Computed values

1. yttrium(III) telluride (Y2Te3) (No. 166): HSE06+D3 volume 32 Å³ per atom
2. Hf2KAs3 (No. 164): r2SCAN+rVV10 volume 24 Å³ per atom
3. PtSbAs (No. 198): r2SCAN+rVV10 volume 20 Å³ per atom
4. ordered Ni3Ge0.5Si0.5 (No. 123): r2SCAN volume 11 Å³ per atom
5. Mg3Pt6Ga2Pb (I4/mmm): r2SCAN volume 17 Å³ per atom
6. rhombohedral vanadium sesquioxide: HSE06 volume 10 Å³ per atom [observed: volume 9.91 Å³/atom (diffraction)]
7. NiCuTe2 (No. 156): r2SCAN volume 23 Å³ per atom
8. Al4O3N2 (No. 9): r2SCAN volume 11 Å³ per atom
9. LuSbBr3 (P-3): r2SCAN+rVV10 volume 34 Å³ per atom
10. WLaO4 (No. 63), no spin: r2SCAN volume 14 Å³ per atom
11. AlSi4C4N (No. 31): r2SCAN volume 10 Å³ per atom
12. Ta17S2 (I4/mmm): r2SCAN+rVV10 volume 18 Å³ per atom